| Crystal | Space group | Case | experimental value | Functional | Calculated energy gap [eV] |
|---|---|---|---|---|---|
| Rb2LiYI6 | No. 225 | - | - | LDA (VWN) | 2.88 |
| Rb2TeS2 | No. 36 | (001) plane strained biaxially by +3% | - | DFT (LDA) | 0.96 |
| BeCd3SeTe3 | No. 25 | - | - | hybrid DFT (HSE06) | 1.68 |
| NaAgGa2O4 | R-3m | 2 + 2 superlattice | - | hybrid DFT (HSE06) | 1.31 |
| TiSnS2Se2 | No. 164 | 6 GPa | - | HSE06+D3(BJ) | 0.00 |
| ScCo2Hf | Fm-3m | - | - | hybrid DFT (HSE06) | 0.00 |
| Ga2PAs | P3m1 | +1.12% shear strain between [11-20] and [1-100] | unstrained Ga2PAs (alloy, F-43m): band gap = 2.0 eV (300 K) | PBE0-1/3 | 2.72 |
| Ag2Cu2TiSe4 | I-42m | on the lattice of Ag2Cu2TiS4 | - | hybrid DFT (HSE06) | 2.13 |
| SrBaO2 | I41/amd | - | - | hybrid DFT (HSE06) | 3.82 |
| InGeCrF6 | No. 143 | - | - | hybrid DFT (HSE06) | 3.47 |
| Ca2ZnNi2 | No. 71 | - | - | MS2 | 0.00 |
| Ca4Bi2O | No. 139 | - | - | BLYP | 0.94 |
| AlPt | Pmma | - | AlPt (cubic chiral B20 (FeSi type), P213): band gap = 0 eV (metallic, no gap) | DFT (r2SCAN) | 0.00 |
| TiNbRu2 | P4/mmm | +1.2% shear strain between [100] and [001] | - | HSE12 | 0.00 |
| Al2O3 | No. 160 | lattice fixed to that of Ga2O3 | unstrained Al2O3 (α, R-3c): band gap = 8.8 eV (direct) | DD-r2SCANH | 6.62 |
| AlB2N3 | No. 44 | (010) plane strained biaxially by +1% | - | DFT (PBEsol) | 2.94 |
| SnZrCl6 | No. 148 | under uniaxial strain of +1.6% in the [0001] direction, other dimensions fixed | - | hybrid DFT (HSE06) | 3.26 |
| Li6OTe2 | Fm-3m | - | - | DD-RSH-CAM | 2.20 |
| AgCd2GaSe4 | No. 121 | - | AgCd2GaSe4 (phase not stated): band gap = 1.74 eV (77 K, approximate value) | DFT (PBEsol) | 0.32 |
| NaO3 | No. 4 | - | - | DFT (PBEsol) | 0.00 |
| SnH4 | No. 15 | 2 GPa | - | DD-RSH-CAM | 6.51 |
| CaGeAs2O8 | No. 12 | - | - | r2SCAN+D3(BJ) | 3.59 |
| Sr2CuCoSi2 | P-4m2 | - | - | PBEsol+DMFT | 0.00 |
| AgBiW2O8 | No. 2 | - | - | hybrid DFT (HSE06) | 2.91 |
| Mg2ScTaO6 | R3 | - | - | hybrid DFT (HSE06) | 6.11 |
| SrAgAsO4 | No. 63 | - | - | r2SCAN+D3(BJ) | 1.93 |
| KScC2O6 | No. 148 | - | - | HSE12s | 6.31 |
| Al3P2As | No. 44 | 2 GPa | - | PBEsol+D3(BJ) | 1.32 |
| In3Al3P5Bi | No. 8 | - | - | HISS | 1.46 |
| InGa3NP2As | No. 25 | ε_biax = +3% in the (001) plane, all other strains zero | - | DFT (r2SCAN) | 0.17 |
| Mg2MnHgTe4 | P3m1 | on the lattice of Mg2CdHgTe4 | - | M11 | 5.33 |
| InSnAs | F-43m | - | - | hybrid DFT (HSE06) | 0.00 |